Calculated properties

crystal & space group & system & method & remark & result & observed \\
\hline
Cs2KTlF4 & Cm & - & r2SCAN & - & average distance between Cs and its 6 nearest neighbours 2.953 Å; average distance between K and its 6 nearest neighbours 2.925 Å & - \\
Co₄HfV₃ & Im3̄m & - & PBEsol+DMFT & - & max. long-lived d moment (PM state) 0.769 Bohr magnetons; largest equal-time local magnetic moment of any d shell 2.061 Bohr magnetons; m*/m_band 2.276 & - \\
SnS₂ (tin disulfide) & Fd3̄m & +5.4% shear strain between [001] and [110] & PBEsol & doubtful & static k value 13.8 & unstrained SnS2 (P-3m1): static permittivity 6.2 (along c, infrared reflectivity) \\
BaOsRuO₆ & P312 & - & r2SCAN & doubtful & formation energy -1.68 eV/atom & - \\
TiCuAl₂ & Fm3̄m & - & r2SCAN & - & atomic volume 14.6 Å^3/atom & - \\
VAu₃ & R3̄m & - & PET-OMat-S (machine-learned potential) & - & atomic volume 17.5 Å^3/atom & - \\
ordered Ta₀.₂₅Nb₀.₇₅Mo & Pmmm & +1.6% uniaxial strain along [010], other dimensions held & r²SCAN+SOC & - & calculated VBM–CBM gap 0.00 eV & - \\
Mn₂CuGe & P4/mmm & - & HSEsol & doubtful: it relaxed to a cell whose proportions differ from the given one's by over 8% & atomic volume 14.7 Å^3/atom & - \\
delafossite copper indium oxide & - & - & MACE-MPA-0+D3(BJ) (machine-learned potential) & - & atomic volume 14.0 Å^3/atom & volume 13.60 Å³/atom (diffraction) \\
ordered LaAlTe₀.₅Se₁.₅ & Pm & - & PET-OMAD-S (machine-learned potential) & - & atomic volume 24.9 Å^3/atom & - \\
ordered Cd₀.₁₂₅Hg₀.₁₂₅Zn₀.₇₅S & P3m1 & - & Stillinger-Weber (force field) & - & Hill-averaged shear modulus G_H 28.73 GPa; aggregate Young's modulus Y (VRH) 77.21 GPa; C11 124.5 GPa; C12 60.72 GPa; C13 60.69 GPa; C33 127.0 GPa & - \\
ordered HgTe₀.₅Se₀.₅ & Pmn2₁ & - & r²SCAN+D4 & - & atomic volume 30.9 Å^3/atom & - \\
CsCl-type PdIn & - & - & PBEsol & - & atomic volume 17.1 Å^3/atom & - \\
BaZnGa2Ge & I-4m2 & - & BEEF-vdW & - & density of electronic states g(E) within roughly 0.2 eV on either side of the Fermi level 0.384 states/eV per atom & - \\
MgTeO₄ & I4̄ & - & r2SCAN & - & atomic volume 21.9 Å^3/atom & - \\
Cs2TaOI4Br & I4mm & - & SevenNet-l3i5 (machine-learned potential) & without LO-TO splitting & maximum zone-center phonon frequency (no LO-TO splitting) 965 cm-1 & - \\
HgInPTe & R3m & +3% biaxial strain in the (10-10) plane, other dimensions held & SCAN+rVV10 & doubtful: the gap is so narrow that the bands may be crossed or inverted & calculated min. direct gap 0.048 eV & - \\
W₂AlC & P6₃/mmc & -1.5% biaxial strain in the (10-10) plane & PET-MAD-S 1.6 (machine-learned potential) & - & atomic volume 13.0 Å^3/atom & - \\
W₃Ta₂C₅ & P6̄m2 & - & r²SCAN-L & - & formation energy -0.24 eV/atom & - \\
Al₂B₃N₅ & I4̄m2 & at 10 GPa & r2SCAN & - & calculated VBM–CBM gap 3.03 eV & - \\
Lu₃O₄Br & P4/mmm & - & AM05 & - & atomic volume 16.2 Å^3/atom & - \\
Ge₃N₂O₃ & Cmcm & - & Hartree-Fock+SOC & doubtful: it relaxed to a cell whose proportions differ from the given one's by over 8%; without LO-TO splitting & maximum zone-center phonon frequency (no LO-TO splitting) 1124 cm-1 & - \\
LaSc₂InN & P4/mmm & - & PET-OMat-S (machine-learned potential) & - & max. Γ phonon freq. (computed cell) 419.9 cm-1 & - \\
MgGa2SiN4 & I-42m & +3% biaxial strain in the (001) plane, other dimensions held & HSE06 & - & calculated VBM–CBM gap 3.64 eV & - \\
RuAgBi₂O₆ & R3 & - & HSE06 & - & highest spin magnetic moment among all atomic sites 1.714 Bohr magnetons & - \\
NiAs-type aluminum phosphide & P6₃/mmc & - & r2SCAN & - & lattice parameter along the a axis 3.597 Å; unit-cell parameter c 5.707 Å; density 3.009 g/cm³; mean nearest-neighbour (NN) spacing 2.520 Å; shortest Al–X distance (X in the first shell) 2.520 Å; maximum first-shell Al–neighbour separation r_max 2.520 Å & AlP (F-43m): density 2.42 g/cm³ \\
MgPbSi2Sb4 & I-4 & - & LDA & doubtful: it relaxed to a cell whose proportions differ from the given one's by over 8% & density of electronic states g(E) within roughly 0.2 eV on either side of the Fermi level 0.203 states/eV per atom & - \\
GaAlNAs & R3m & +3.6% shear strain between [0001] and [11-20] & PBEsol & - & mean nearest-neighbour (NN) spacing 2.081 Å; shortest Ga–X distance (X in the first shell) 1.973 Å; maximum first-shell Ga–neighbour separation r_max 1.973 Å & - \\
Ca2CuAl7 & P4mm & - & LDA & - & density of electronic states g(E) within roughly 0.2 eV on either side of the Fermi level 0.255 states/eV per atom & - \\
W₂Mo & Cmmm & - & MACE-MPA-0 (machine-learned potential) & - & lowest optical-branch frequency at the BZ center (negative for an imaginary mode) 121.1 cm-1 & - \\
tetragonal strontium hafnate & - & +3% biaxial strain in the (001) plane & HSE06 & - & calculated VBM–CBM gap 5.57 eV & unstrained SrHfO3 (cubic perovskite, Pm-3m): band gap 6.1 eV \\
MoAl₄ & R3̄m & - & HSE06 & - & density of electronic states g(E) within roughly 0.2 eV on either side of the Fermi level 0.332 states/eV per atom & - \\